Computed values

TbVGe (#62); PBE (remark: 4f levels left out); calculated band gap on the k-point mesh, which may exceed the true gap (0 if below 0.1 eV): 0.00 eV
Pd$_2$InAl$_3$ (#42), on the lattice of Cu2InAl3; vdW-DF; near-Fermi-level density of states (DOS, window half-width ≈ 0.2 eV): 0.378 states/eV per atom
MnFe2Pd4Pt5 (Pmm2), +2% uniaxial strain along [010]; CHGNet 0.3.0 (machine-learned potential); mean atomic volume: 15 Å3/atom
MnVO$_4$ (#14); PBE; mean atomic volume: 10 Å3/atom
Al3P2As (I-4m2); GFN1-xTB (tight binding) (remark: without LO-TO splitting); maximum zone-center phonon frequency (no LO-TO splitting): 406 cm^-1
Lu2ScAlO6 (P4/mmm); PBE; mean atomic volume: 11 Å3/atom
LaTaO$_2$Se$_2$ (#166), on the lattice of LaTaO2S2; PBEsol; average nearest-neighbour interatomic distance: 2.386 Å; average Se-site bond length (7 nearest neighbors): 2.862 Å
MgSnGe$_2$O$_4$ (#107), at 1.5 GPa; r2SCAN0; calculated band gap E$_g$: 2.5 eV
tetragonal barium dioxide (#139), +2% uniaxial strain along [100], other dimensions held; PBEsol; harmonic mean of the directional hole effective masses: 2.628 m_0; energy relative to the unstrained structure: 2.265 meV atom⁻¹; axial stress under uniaxial loading (tensile positive): 2.637 GPa
YScInN$_3$ (#156); r2SCAN+rVV10; calculated minimum direct band gap: 2.379 eV
CoNiIn (P3m1); PBEsol; mean atomic volume: 13 Å3/atom
molybdenum(IV) selenide, nanosheet, -0.5% biaxial strain in its plane; GFN1-xTB (tight binding); lowest Γ-point phonon frequency excluding acoustic modes (imaginary reported as negative): 141.3 cm^-1
Lu$_2$Ru$_2$GeSi (#31); RPBE (remark: doubtful: it includes the strain energy of another functional's geometry); formation enthalpy: -0.8 eV/atom
SiGe (#160), -0.5% biaxial strain in the (11-20) plane; PBEsol (remark: doubtful); effective mass of electrons: 0.28 m_0
B$_2$Nb$_2$SO$_7$ (#8), -3% biaxial strain in the (010) plane; PBEsol; longest S bond length in the first coordination shell: 1.844 Å; ε$_{zz}$ (z normal to the (010) plane): 1.185 %
H2NiO2 (P3m1); SCAN (remark: not the ground state); calculated band gap E$_g$: 2.4 eV; vs experiment: H2NiO2 (P-3m1): optical gap = 3.7 eV (approximate, p-type, discharged electrode material, optical absorption)
VTaO$_2$Se$_2$ (#65); LDA (remark: doubtful: it includes the strain energy of another functional's geometry); formation enthalpy: -1.7 eV/atom
titanium(IV) carbide (#194); GFN1-xTB (tight binding); mean atomic volume: 12 Å3/atom; vs experiment: TiC (Fm-3m): volume = 10.13 Å³/atom (diffraction)
SrCr$_2$F$_8$ (#12); PBE+U; net magnetization: 0.0 μ_B/atom
MgSn$_3$Zn$_2$O$_6$ (#156); PBEsol (remark: doubtful); harmonic mean of the directional hole effective masses: 4.082 m_0
YbCrMnBi2 (P3m1), +2% biaxial strain in the (0001) plane; PET-OMat-S (machine-learned potential) (remark: doubtful: it relaxed to a cell whose proportions differ from the given one's by over 8%); mean atomic volume: 27 Å3/atom
4H-stannic sulfide (#186), +1.6% biaxial strain in the (0001) plane; HSE06; calculated band gap E$_g$: 1.8 eV; vs experiment: unstrained SnS2 (4-layer polytype, P63mc): band gap = 2.22 eV (optical absorption)
AlB2As3 (R32); PBEsol (remark: doubtful: it includes the strain energy of another functional's geometry); formation enthalpy: 0.4 eV/atom
LaRu$_2$As$_2$ (#139); PBEsol; near-Fermi-level density of states (DOS, window half-width ≈ 0.2 eV): 0.494 states/eV per atom